Computed values

Mg2Si [Fm-3m] (+1.5% biaxial strain in the (110) plane) was studied in HSE06, where its cell volume per atom equals 21.7 Å³/atom. When unstrained Mg2Si (Fm-3m) is measured, the volume is 21.22 Å³/atom (diffraction).
La2Hf2O7 [C2/m] was studied in r²SCAN, where its static dielectric constant ε0 equals 11.0. In experiments on La2Hf2O7 (amorphous), the static permittivity is 18 (approximate, MBD film on Si).